DFT results

In experiments on Tl3TaS4 (I-43m), the volume is 28.20 Å³/atom (diffraction). When Tl3TaS4 (space group No. 31) is calculated with GGA-PBE, the volume per atom is 34.8 Å3/atom.
We ran GGA-PBE on K2Cu2Zr3Se8 (space group No. 12) and found that its volume per atom is 26.2 Å3/atom.
In the lab, NaSiBO4 (P63) shows a volume of 10.25 Å³/atom (diffraction). We ran r²SCAN on NaSiBO4 (space group No. 82) and found that its volume per atom is 10.7 Å3/atom.
We ran r2SCAN+U on Rb2MnCl5 (space group No. 36) and found that its volume per atom is 31.3 Å3/atom.
As measured, KCr5S8 (C2/m) has a volume of 18.20 Å³/atom (diffraction). When KCr5S8 (space group C2/m) is calculated with r²SCAN, the volume per atom is 18.6 Å3/atom.
Experimentally, Cs2TeBr6 (Fm-3m) has a volume of 35.71 Å³/atom (diffraction). We ran GGA-PBE on vacancy-ordered double perovskite cesium tellurium bromide (space group No. 225) and found that its volume per atom is 40.4 Å3/atom.
When Gd6PdAl2 (space group No. 71) is calculated with r²SCAN, the volume per atom is 27.7 Å3/atom.
We ran r²SCAN on barium ditelluride (space group No. 15) and found that its volume per atom is 41.6 Å3/atom.